Within r2SCAN, a (0001)-oriented surface of Ni2In3 in P-3m1 (without spin polarization) is found to have a work function of 4.28 eV. Experimentally, BeSiN2 (wurtzite, P63mc) has a density of 3.24 g/cm³ (X-ray density). Within r2SCAN, BeSiN2 in Pna21 is found to have a density of 3.19 g/cm³, an energy above competing phases of 26 meV/atom and a cohesive energy of 5.88 eV/atom. Tl3InTiGeO10 in Pm was studied in HSE06, where its computed least direct gap equals 1.99 eV, its computed band gap with spin-orbit coupling equals 1.85 eV, its density equals 8.56 g/cm³ and its energy above competing phases equals 24 meV/atom. The (021) surface of Rh7CuGe8 in Cm was studied in RPBE, where its adsorption energy of H by RPBE equals -0.23 eV. O-site N in BiAlWO6 in P31c was studied in r²SCAN, against HSE06's band edges, where its defect's donor level, below the conduction-band bottom equals 2.54 eV, its dopant acceptor level above the valence-band top equals 0.68 eV and its defect's deepest level, from the nearer band edge equals 0.68 eV. VAlSi30C32 in P-43m was studied in r2SCAN, where its electronic permittivity by r2SCAN equals 7.21. A (001)-oriented surface of Ga2Zr7N7 in P4/nmm was studied in LDA, where its surface energy equals 0.86 J/m². Al2Cr4O9 in P321 was studied in HSE06, where its formation energy equals -2.61 eV per atom. Within r²SCAN+rVV10, a (0001)-oriented surface of HgMoTe2 in P63/mmc is found to have a surface energy of 0.23 J/m². A (010)-oriented surface of Ba2Lu2Se5 in Cmc21 was studied in r2SCAN, where its surface energy equals 0.45 J/m². Within r²SCAN+rVV10, CdBe3Se4 in Pmn21 is found to have a formation energy of -0.85 eV per atom. Experiment gives RhIn (Pm-3m) a volume of 16.32 Å³/atom (diffraction). B2 RhIn was studied in PBEsol, where its volume equals 16.2 Å³ per atom.